optB86b-vdW run on Ni2In3 (space group P-3m1), +1.5% biaxial strain in the (11-20) plane, other dimensions held finished: computed band gap = 0.00 eV
DFT (PBEsol) run on tetragonal InAl2As3 (space group No. 119) finished: formation energy = -0.34 eV per atom
DFT (r2SCAN) run on rhombohedral octalithium plumbate (space group No. 148), under 2.5 GPa finished: volume = 8.9 Å³ per atom; vs measured: Li8PbO6 (R-3) at ambient pressure: volume = 9.24 Å³/atom (diffraction)
HSE06@PBE run on K2PbBr6 (space group P4/mnc) finished: computed smallest direct gap = 1.538 eV
DFT (PBEsol) run on rhombohedral lithium hexafluoroarsenate (space group No. 148) finished: density = 3.401 g/cm³, mean distance to the nearest neighbour = 1.793 Å, lattice constant a = 5.021 Å, lattice constant c = 13.14 Å, mean distance from the As site to its 6 nearest neighbours = 1.759 Å; vs measured: a = 5.016, c = 13.028 Å (powder XRD)
hybrid DFT (HSE06) run on orthorhombic SnSi2Ge3 (space group No. 20) finished: computed band gap = 0.97 eV
PET-MAD-S 1.6 (machine-learned potential) run on trigonal Sc2GaN3 (space group No. 164), uniaxial strain ∥ [11-20]: -2.4% (remark: without LO-TO splitting) finished: highest zone-center phonon = 710 cm⁻¹
SCAN run on BiSb3Te6, sheet (remark: doubtful: it includes the strain energy of another functional's geometry) finished: formation energy = -0.09 eV per atom
DFT (PBE) run on indium(III) antimonide, under biaxial strain of +2% in the (111) plane, other dimensions fixed finished: mean distance to the nearest neighbour = 2.897 Å, shortest distance from Sb to its first shell of neighbours = 2.897 Å, longest distance from Sb to its first shell of neighbours = 2.917 Å
WC run on tetragonal HfSnO4 (space group No. 123) finished: volume = 10.9 Å³ per atom
MACE-MPA-0 (machine-learned potential) run on Ti5CN4 (space group I4/m) finished: lowest optical phonon at the zone centre (negative if imaginary) = 204.1 cm⁻¹
CHGNet 0.3.0 (machine-learned potential) run on monoclinic Y2Sc2AlIn3N8 (space group No. 3), uniaxial strain ∥ [001]: +1.5% finished: volume = 12.9 Å³ per atom
DFT (PBEsol) run on rhombohedral YSc2InN4 (space group No. 166), uniaxial strain ∥ [0001]: -1.2% finished: hole mass (harmonic mean over directions) = 0.530 m_e, energy relative to the unstrained cell = 1.895 meV/atom, uniaxial stress, positive in tension = -3.918 GPa
DFT (PBE) run on rhombohedral Li2NiMn3O8 (space group No. 166), under biaxial strain of +1% in the (0001) plane, other dimensions fixed (remark: not the ground state) finished: mean distance to the nearest neighbour = 1.939 Å, shortest distance from Mn to its first shell of neighbours = 1.916 Å, longest distance from Mn to its first shell of neighbours = 1.964 Å
DFT (PBEsol) run on tetragonal NaAlTe2 (space group No. 140), uniaxial strain ∥ [100]: +3% finished: electron effective mass = 0.28 electron masses
DFT (PBEsol) run on orthorhombic Ag2AuSn (space group No. 59) finished: formation energy = -0.09 eV per atom